vdW-DF2 predicts that TiV<sub>2</sub>Si<sub>2</sub>C<sub>5</sub> (R3m) has a mean atomic volume of 12.2 Å3/atom.
DFT (r2SCAN) gives gallium(III) antimonide (R-3m) a mean atomic volume of 29.1 Å3/atom.
DFT (PBEsol) predicts that an isolated sheet of tin(II) oxide (in-plane ε<sub>xx</sub> = ε<sub>yy</sub> = +1.2%) has a calculated lowest direct band-gap energy E<sub>dir</sub> of 2.996 eV.
DFT (LDA) gives alpha-germanium(II) sulfide a softest optical mode frequency at q = 0 (negative if unstable) of 49.48 cm^-1.
DFT (r2SCAN) predicts that titanium monosilicide (Cmmm) (biaxially strained by +1.6% in the (010) plane) has a DOS near E<sub>F</sub> (about ±0.2 eV) of 0.501 states/eV per atom, an energy difference ΔE with respect to the unstrained lattice of 4.616 meV per atom and an avg. in-plane stress (+ = tension) of 2.629 GPa.
DFT (PBEsol) predicts that ordered Cd<sub>0.25</sub>Zn<sub>0.75</sub>S<sub>0.75</sub>Se<sub>0.25</sub> (Pm) (biaxially strained by +0.5% in the (001) plane) (remark: without LO-TO splitting) has a maximum zone-center phonon frequency (no LO-TO splitting) of 327 cm^-1.
DFT (r2SCAN) gives Sc<sub>2</sub>PbZrO<sub>6</sub> (Pmn2<sub>1</sub>) a calculated band gap of 3.47 eV.
DFT (PBEsol) predicts that ordered VTa<sub>0.5</sub>Nb<sub>0.5</sub>C<sub>2</sub> (C2/m) has a calculated density of 8.878 g/cc, a mean nearest-neighbour (NN) spacing of 2.125 Å, an a-axis length of 9.995 Å, a cell length b of 3.051 Å, a lattice parameter c of 5.282 Å and a conventional unit-cell parameter β of 100.1 degrees.
PBE+D3(BJ) gives SbVSe4 (P-6m2) (-1% biaxial strain in the (0001) plane) a mean atomic volume of 22.0 Å3/atom.
Experimentally, YPdBi (F-43m) has a band gap of 0.1 eV (4.6 K, scanning tunnelling spectroscopy). DFT (PBEsol) predicts that half-Heusler yttrium palladium bismuthide (F-43m) (remark: doubtful) has a calculated band gap of 0.00 eV.
DFT (PBE) predicts that TaBiV<sub>2</sub>O<sub>10</sub> (Pm) (at 2 GPa) has a calculated lowest direct band-gap energy E<sub>dir</sub> of 0.917 eV.
DFT (r2SCAN) predicts that Pt4Pd2GeSi2 (Immm) (-1.5% uniaxial strain along [010]) has a mean atomic volume of 15.8 Å3/atom.